Computed values

At the DFT (PBEsol) level, MAX-phase Hf2SnN shows a ΔEf of -1.15 eV atom⁻¹. At the DFT (r2SCAN) level, the L12 ScGa3 (111) surface [Pm-3m, No. 221] shows a H2O adsorption energy ΔE_ads in the molecular state from r2SCAN of -0.73 eV. According to DFT (r2SCAN), tetragonal ZnGaAlSe4 [I-4, No. 82] has an atomic volume of 24.2 Å3/atom. At the DFT (r2SCAN) level, CaSb4Te7 [P-3m1] shows a bulk modulus B of 23 GPa. At the r2SCAN+U level, monoclinic LiNi3AlO5 [C2/m, No. 12] shows a maximum local magnetic moment of 1.68 Bohr magnetons, a magnetisation μ0M of 0.00 T and a min(E_non-FM) − EFM of -65 meV per magnetic atom. According to DFT (r2SCAN), orthorhombic Mg2AgAl [Cmcm, No. 63] has an atomic volume of 18.8 Å3/atom. According to r2SCAN+U, rhombohedral Sr3MoO6 [R-3, No. 148] has a bulk modulus B of 102 GPa. At the r2SCAN+U level, orthorhombic KBaFeO3 [Cmce, No. 64] shows a ρ_calc of 4.33 g/cm³ and an energy above the convex hull of competing phases of -44 meV/atom. According to r2SCAN+U, monoclinic Sr8Mn3N8 [C2/m, No. 12] has a G of 35 GPa and an elastic modulus (E) of 88 GPa. According to DFT (r2SCAN), tetragonal SmBi2O4Br [P4/mmm, No. 123] has an atomic volume of 17.9 Å3/atom. Experiment gives SmBi2O4Br (P4/mmm) a volume of 17.56 Å³/atom (diffraction). According to DFT (r2SCAN), PrNi3Ge2 [C2/m] has a ΔEf of -0.57 eV atom⁻¹. At the HSE06 with spin-orbit coupling where it matters, over all directions level, triclinic PrTi6As7O24 [P1, No. 1] (remark: without spin-orbit coupling) shows an electron band mass of 3.40 m0. According to r2SCAN+rVV10, AgGa5Te8 [P-42m] has a total magnetic moment per atom of 0.00 Bohr magnetons per atom. At the r2SCAN+rVV10 level, tetragonal Ca2ZnSi2O7 [P-421m, No. 113] shows a ΔEf of -3.04 eV atom⁻¹. At the DFT (r2SCAN) level, Lu3NbO7 [C2221] shows a total magnetic moment per atom of 0.00 Bohr magnetons per atom. At the DFT (r2SCAN) level, the trigonal GaGeSb (01-11) surface [P-3m1, No. 164] (remark: on (01−11), C next to Ga, O to Ge) shows a CO2 dissociated-state energy with the fragments next to each other (r2SCAN meta-GGA) of 1.36 eV.